Compound	Space group	System	Functional	Cell volume per atom [Å^3/atom]	experimental value
BaIn2	P4/nmm	-	DFT-PBE	36	-
AgLi2F3	I4/mmm	-	PET-MAD-S 1.6 (machine-learned potential)	12	-
cubic perovskite strontium titanate	-	under an applied pressure of 5 GPa	PET-OMAD-S (machine-learned potential)	11	SrTiO3 (Pm-3m) at ambient pressure: volume = 11.85 Å³/atom (diffraction)
intermetallic Al$_3$In	Pm-3m	-	MACE-MPA-0 (machine-learned potential)	19	-
cesium iron chloride Cs$_2$FeCl$_4$	I4/mmm	-	DFT-PBEsol	29	-
intermetallic Ru$_2$Pt	Immm	-	PET-OMat-S (machine-learned potential)	14	-
magnesium zinc oxide MgZn$_7$O$_8$	Pm	uniaxial strain ∥ [001]: -1.5%	rigid-ion Morse (force field)	12	-
cubic lanthanum oxide	-	(111) biaxial strain, ε = +2.4%	r²SCAN+D3(BJ)	19	unstrained La2O3 (Ia-3): volume = 18.62 Å³/atom (diffraction)
GeSiCSn	P3m1	(0001) biaxial strain, ε = +2.4%	DFT-PBE	20	-
NaNbO3	R3c	-	PBE+D3(BJ)-ATM	12	volume = 11.93 Å³/atom (84 K, diffraction)
V$_3$C$_2$F	P-4m2	-	PET-OMat-S (machine-learned potential)	11	-
MoVP$_2$Br$_2$	P-6m2	-	DFT (LDA)	20	-